DFT results

omeiite (OsAs2) [Pnnm]
functional: DFT-PBEsol
density ρ: 11.16 g/cc
average nearest-neighbor distance ⟨dNN⟩: 2.442 angstrom
a-axis lattice constant: 5.428 angstrom
lattice parameter b: 6.194 angstrom
cell parameter along the c axis: 3.010 angstrom
average of the 6 shortest interatomic distances from the As site: 2.654 angstrom
lab value: density 11.21 g/cm³ (omeiite), a = 5.406, b = 6.175, c = 2.994 Å (298 K, diffraction, on the paper's own axes)

RuMoNb2 [P4/mmm]
functional: DFT-PBEsol
density ρ: 10.01 g/cc
average nearest-neighbor distance ⟨dNN⟩: 2.738 angstrom
a-axis lattice constant: 3.169 angstrom
cell parameter along the c axis: 6.327 angstrom
average of the 14 shortest interatomic distances from the Nb site: 2.924 angstrom